compound  space group  system  theory  calculated band gap Eg [eV]  observed
tetragonal La2Nb2Ge2N  I4/mmm  -  r2SCAN  0.00  -
Sr4V2O4(Se2O5)(SeO3)4  Fdd2  on the r2SCAN structure  G0W0@PBE  5.08  band gap = 2.66 eV (powder, UV-vis diffuse reflectance)
cubic Ba2YbSbO6  Fm-3m  -  HSE06  4.74  -
triclinic FeMo2O8(O2)  P-1  -  HSE06  2.61  -
Pb0.745Sn0.255S  Fm-3m  randomly mixed alloy  HSE06  0.61  -
Pa2NHSe2  Ibam  -  HSE06  0.39  -
monoclinic K2CuIn3Se6  C2/c  based on the r²SCAN-rVV10 crystal structure  G0W0@r2SCAN  2.09  -
orthorhombic Cu3PS4  Pmn21  -  GW (G0W0@r2SCAN)  2.23  -
tetragonal scheelite BiVO4  I41/a  r2SCAN-optimized structure  evGW0  3.62  -
monoclinic La2MgTiO6  P21/c  -  GW (G0W0@r2SCAN)  5.23  -
monoclinic Ag2ZnSnTeS3  Cm  -  GW (G0W0@r2SCAN)  1.07  -
cubic BaAlF6  Fm-3m  -  HSE06  1.00  -